Simulation summary

a monoclinic ZnIrCa₄(001) slab in C2/c, monoclinic (11.0 Å film) was studied in DFT-PBEsol, where its mean distance to the nearest neighbour equals 2.832 Å, its distance between the film's outermost nuclei equals 10.05 Å and its shortest distance between two atoms equals 2.691 Å.
Within DFT-r2SCAN, FeCo3N in R-3m is found to have a net magnetic moment of 1.6 μB/atom.
an orthorhombic ordered Hg₀.₄Zn₀.₆Se₀.₈Te₀.₂(010) slab in Imm2, orthorhombic (8.4 Å film) was studied in DFT-HSE06, where its ionization energy equals 5.3 eV.
Within DFT-r2SCAN, rhombohedral calcium zirconate (CaZrO₃) in R3̄, rhombohedral is found to have a volume of 14 Å³/atom. Experiment gives CaZrO3 (Pm-3m) a volume of 12.99 Å³/atom (diffraction).